First-principles data

AlGaZr<sub>6</sub> [P-6m2, #187] | vdW-DF-cx | formation energy: -0.32 eV per atom
BInNP [P3m1, #156] | DFT (PBEsol) | lowest optical phonon at the zone centre (negative if imaginary): 128.0 cm⁻¹
KRhS<sub>2</sub> [P-3m1, #164] | DFT (PBEsol) (remark: doubtful) | static dielectric constant: 11.8
CSeTiZr [R3m, #160] | hybrid DFT (HSE06) | calculated band gap: 0.00 eV
FeTe [P6<sub>3</sub>/mmc, #194] | DFT (r2SCAN) | net magnetic moment: 1.41 μB per atom
monoclinic O<sub>4</sub>WZn, uniaxial strain ε = -2.4% along [001] | hybrid DFT (HSE06) | calculated smallest direct gap: 4.464 eV
Al<sub>3</sub>GaN<sub>6</sub>Sc<sub>2</sub> [P3m1, #156] | DFT (LDA) | mean electron effective mass: 0.44 electron masses
BrF<sub>2</sub>Rb [R-3m, #166], (0001) in-plane biaxial strain of -0.75% | DFT (r2SCAN) | energy relative to the unstrained cell: 0.169 meV/atom | mean in-plane stress, positive in tension: -0.133 GPa
F<sub>6</sub>NiSn [R-3, #148] | DFT (LDA) | volume: 11.7 Å³ per atom [experiment: volume 13.18 Å³/atom (diffraction)]
Ba<sub>3</sub>O<sub>9</sub>Sc<sub>4</sub> [R-3, #148] | hybrid DFT (HSE06) | calculated band gap: 5.12 eV
HfO<sub>4</sub>Zr [I4<sub>1</sub>/a, #88] | DFT (PBEsol) | transverse speed of sound in a polycrystal: 3.004 km/s | elastic Debye temperature: 451.6 K
Ba2FeTaO6 [Fm-3m] | PET-OMat-S (machine-learned potential) (remark: not the ground state) | lowest optical phonon at the zone centre (negative if imaginary): 119.3 cm⁻¹
MgScIrPt [F-43m] | DFT (PBEsol) | volume: 15.8 Å³ per atom
Mg4RhAu [P4/mmm] | WC | density of states within about 0.2 eV of the Fermi level: 0.262 states/eV per atom
NbW3 [Immm], at 8 GPa | DFT (LDA) | density of states within about 0.2 eV of the Fermi level: 0.394 states/eV per atom | mean Fermi velocity: 7.930 10⁵ m/s
Na<sub>2</sub>S<sub>3</sub>SeTa<sub>2</sub> [P3m1, #156] | DD-RSH-CAM+SOC | calculated smallest direct gap: 1.441 eV